First-principles data

Formula; Space group; Case; expt.; Theory; Remark; Result
Y₂SnS; R-3m, no. 166; lattice fixed to that of Y₂GeS; -; HSE06; -; lowest Γ-point phonon frequency excluding acoustic modes (imaginary reported as negative) 141.0 cm^-1
In4AlPSb4; R3m; -; -; PET-OMat-S (machine-learned potential); -; V/N 33.2 Å³ per atom
ScZn₂SbSO₅; P1, no. 1; -; -; r2SCAN+D3(BJ); -; calculated min. direct gap 2.196 eV
BeZnSeTe; Pmm2, no. 25; +2.4% strain applied along the [001] axis; -; r²SCAN; -; "κl,avg (300 K) 17.29 W/mK; mean phonon thermal conductivity κph at 300 K, excluding phonon-isotope scattering 18.62 W/mK"
Mg₂PSb₃; Cmc2₁, no. 36; -; -; PBEsol; -; V/N 30.6 Å³ per atom
ZrS2; C2/m; -; ZrS2 (P-3m1): thermal conductivity 2.22 W/(m K); PBEsol; -; "lowest Γ-point phonon frequency excluding acoustic modes (imaginary reported as negative) 67.72 cm^-1; κl,avg (300 K) 2.929 W/mK; mean phonon thermal conductivity κph at 300 K, excluding phonon-isotope scattering 2.945 W/mK"
HgZn₇S₆Se₂; P3m1, no. 156; -; -; GLLB-SC; -; calculated bandgap 2.03 eV
Ca₂CoPtN; P4/mmm, no. 123; -; -; r²SCAN; without LO-TO splitting; highest Γ-point phonon frequency 899 cm^-1
baddeleyite-type TiO₂; P2₁/c, no. 14; under +1.5% shear between [100] and [010]; -; mBEEF; -; "energy relative to the unstrained structure 0.741 meV per atom; shear stress τ 1.640 GPa"
Ba₂SiS₂Se₂; P2₁/m, no. 11; -; -; PBEsol; -; electron effective mass 1.30 m_0
PbSi4GeC4; Cm; -; -; r²SCAN; -; average of the 4 shortest interatomic distances from the Pb site 2.303 Å
HfIrCu; Cmcm, no. 63; -0.8% equibiaxial strain in (010); -; HSE06; without LO-TO splitting; highest Γ-point phonon frequency 240 cm^-1
WC-type ZrS; P-6m2, no. 187; +2% biaxial strain in (10-10), no Poisson relaxation; -; GFN1-xTB (tight binding); -; lowest Γ-point phonon frequency excluding acoustic modes (imaginary reported as negative) 151.2 cm^-1
SiGe₄C; P3m1, no. 156; -; -; LDA; -; lowest Γ-point phonon frequency excluding acoustic modes (imaginary reported as negative) 67.95 cm^-1
Al₂BAs₃; P3m1, no. 156; +3% biaxial strain in (0001), no Poisson relaxation; -; B3PW91; -; calculated bandgap 1.34 eV
Zr₄GeSi; I422, no. 97; -4.5% biaxial strain in (100), no Poisson relaxation; -; MACE-MPA-0 (machine-learned potential); -; "energy relative to the unstrained structure 79.08 meV per atom; avg. in-plane stress (+ = tension) -16.18 GPa"
wurtzite-stannite ZnAg₂SiS₄; -; -; -; SevenNet-l3i5 (machine-learned potential); -; K0 59 GPa
Ca₂Cd₃Se₄Te; Cm, no. 8; +2.25% strain along the [100] axis, no transverse cell relaxation; -; r²SCAN; without LO-TO splitting; highest Γ-point phonon frequency 197 cm^-1
B₂CS; I-42d, no. 122; -; -; GLLB-SC; -; hole effective mass mh* harmonically averaged over directions 0.393 m_0
AlFeO3; Amm2; -; -; SevenNet-0 (machine-learned potential); "not the ground state; without LO-TO splitting"; highest Γ-point phonon frequency 659 cm^-1
AuCrO₂; R-3m, no. 166; lattice fixed to that of AuNiO₂; -; BEEF-vdW; -; maximum site-projected spin moment 2.840 μ_B
CaO; Pm-3m; -; CaO (Fm-3m): smallest direct gap 7.08 eV (assigned to Γ though others put the least direct gap at X, at an unstated temperature); HSE06; -; calculated min. direct gap 4.766 eV
In4NP2As; Pm; -; -; PET-MAD-S 1.6 (machine-learned potential); -; "GH 32.64 GPa; VRH Young's modulus 85.20 GPa; Hill-averaged Poisson ratio 0.305; Vickers hardness (empirical model) 4.929 GPa; longitudinal sound velocity vl (polycrystalline) 4.633 km/s; polycrystalline transverse sound velocity 2.454 km/s"
Co₂N; Pnnm, no. 58; under +5.4% shear between [001] and [100]; -; vdW-DF-C09; without LO-TO splitting; highest Γ-point phonon frequency 639 cm^-1
Cd₂Fe₃Si; R-3m, no. 166; +0.8% equibiaxial strain in (0001); -; r²SCAN; -; "average DOS within approximately ±0.2 eV of the Fermi level 0.509 states/eV per atom; spin polarisation near the Fermi level -40.38 %; maximum site-projected spin moment 2.679 μ_B; energy relative to the unstrained structure 0.981 meV per atom; avg. in-plane stress (+ = tension) 1.636 GPa"
tetragonal BaMoO₄; -; -; volume 16.67 Å³/atom (298 K, diffraction); vdW-DF-C09; -; V/N 16.3 Å³ per atom
Rh₂In₃; P-3m1, no. 164; under 4 GPa pressure; -; r²SCAN; -; V/N 18.6 Å³ per atom
Ag₂CdGeSe₃Te; Cm, no. 8; -0.8% equibiaxial strain in (010); -; vdW-DF2; -; "energy relative to the unstrained structure 0.708 meV per atom; avg. in-plane stress (+ = tension) -0.438 GPa"
In6P2As3Sb; P3m1; -; -; r²SCAN; -; "ρ 5.303 g/cm³; average nearest-neighbor distance 2.622 Å; a 4.312 Å; unit cell dimension c 21.34 Å; average of the 4 shortest interatomic distances from the In site 2.652 Å"
AlN; F-43m; at 6 GPa; AlN (P63mc) at ambient pressure: volume 10.43 Å³/atom (diffraction); LDA; -; V/N 10.0 Å³ per atom
Ca₃AlGaAs₄; C2, no. 5; -; -; PBEsol; -; "longitudinal sound velocity vl (polycrystalline) 4.809 km/s; polycrystalline transverse sound velocity 2.761 km/s; Debye characteristic temperature from elastic data 318.2 K"
Mg₂AgZn₂Hg; C2/m, no. 12; +1.5% equibiaxial strain in (001); -; r²SCAN; -; V/N 18.6 Å³ per atom